Computed values

Formula, Space group, System, Functional, Remark, Result, experiment
Sn2MnTe4, C2/m, "(100) surface, 6.8 Å film", r²SCAN, doubtful, E_vac − E_F 4.34 eV, -
Ag8Cu, "P-31m, No. 162", -, HSE06, -, computed E_gap 0.00 eV, -
Ce2GeCl2, "P-3m1, No. 164", -, rev-vdW-DF2, -, net magnetization 0.37 μ_B/atom, -
Sr3Al2SnO9, "P-3m1, No. 164", -, vdW-DF, -, mean density of states in a window of roughly ±0.4 eV centred on E_F 0.595 states/eV per atom, -
Ti7Al, "Fm-3m, No. 225", "Ga on the Al site (Ga_Al), 1 in every 4 substituted", r²SCAN, -, energy of substitution -0.17 eV, -
(010) Ta3V2Mo3 surface, "Immm, No. 71", 9.0-Å-thick slab, r²SCAN, -, mean nearest-neighbour (NN) spacing 2.637 Å; film thickness (nucleus to nucleus) 6.772 Å; min. internuclear distance 2.526 Å, -
(110) BaCoTaO5 surface, "C2/c, No. 15", 10.6-Å-thick slab, HSE03, -, maximum local spin moment 2.950 Bohr magnetons, -
Mn2Pd3Cu, P4/mmm, -, N12, not the ground state, mean density of states in a window of roughly ±0.4 eV centred on E_F 0.450 states/eV per atom; spin polarization P close to the Fermi level -31.23 %; maximum local spin moment 3.799 Bohr magnetons, -
(10-10) La3Pt2NiSn3 surface, "P-62m, No. 189", 13.1-Å-thick slab, GGA-PBEsol, -, surface energy σ 1.20 J/m², -
(11-20) Si4CGe3 surface, "P3m1, No. 156", 7.4-Å-thick slab, GGA-PBEsol, -, IP 4.85 eV, -
(11-20) ordered BaZnSi0.5Sn0.5 surface, "P-6m2, No. 187", 4.5-Å-thick slab, LDA, -, computed E_gap 0.59 eV, -
(110) monoclinic V6C5 surface, "C2/m, No. 12", 4.2-Å-thick slab, vdW-DF2, -, computed E_gap 0.00 eV, "bulk V6C5 (phase not stated): band gap = 0 eV (metallic, no gap)"
A15 Mo3Si, "Pm-3n, No. 223", -, AM05, -, volume per atom 14.3 A^3/atom, volume = 14.58 Å³/atom (diffraction)
LaScTa2O8, "P2, No. 3", -, GGA-PBEsol, -, volume per atom 12.6 A^3/atom, -
MnFeB3, "Cmcm, No. 63", -, r2SCAN+rVV10, -, net magnetization 0.80 μ_B/atom, -
pyrochlore iridate Y2Ir2O7, -, "Cl on the O site (Cl_O) (next to 2 Ir), 1 in every 28 substituted", SevenNet-0 (machine-learned potential), -, energy of substitution 2.13 eV, -